Computed values

Crystal & Symmetry & Case & experimental value & Theory & Remark & Result \\
\hline
zinc-blende ZnS & - & ε$_{biax}$ = -1% in the (001) plane & unstrained ZnS (F-43m): band gap 3.7 eV (295 K, optical transmission) & HSE06@PBE & - & calculated E$_{g}$^dir 3.423 eV \\
HgGaAlO$_{4}$ & R3m & strained +3% in shear between [11$\bar{2}$0] and [0001] & - & DFT (PBEsol) & doubtful: the cells may differ in a second way, such as a distortion that only some of them made, so their differences needn't come from the stated change & calculated E$_{g}$^dir 0.889 eV \\
NaMnAs & P4/nmm & - & ordered moment 4 μB (tetragonal Cu2Sb-type, powder, for Mn, neutron diffraction) & HSE06 hybrid DFT & - & calculated E$_{g}$^dir 1.878 eV; largest local spin magnetic moment μ$_{spin}$ 4.102 Bohr magnetons \\
AgBiPCl & Pmn2$_{1}$ & -1.5% strain applied along the [100] axis & - & DFT (PBE) & - & calculated E$_{g}$^dir 0.710 eV \\
Ge$_{3}$Si$_{3}$N$_{8}$ & Imm2 & ε$_{biax}$ = -1% in the (001) plane & - & DFT-LDA & - & calculated E$_{g}$^dir 1.963 eV \\
Al4As3P & P-43m & - & - & HSE06 hybrid DFT & - & calculated E$_{g}$^dir 2.063 eV \\
K$_{2}$PdC$_{2}$ & P$\bar{3}$m1 & - & smallest direct gap 2.55 eV (powder, diffuse reflectance) & r2SCAN meta-GGA & - & calculated E$_{g}$^dir 1.523 eV \\
InAlSb$_{2}$ & P$\bar{4}$m2 & - & - & PBE0@PBE & - & calculated E$_{g}$^dir 1.784 eV \\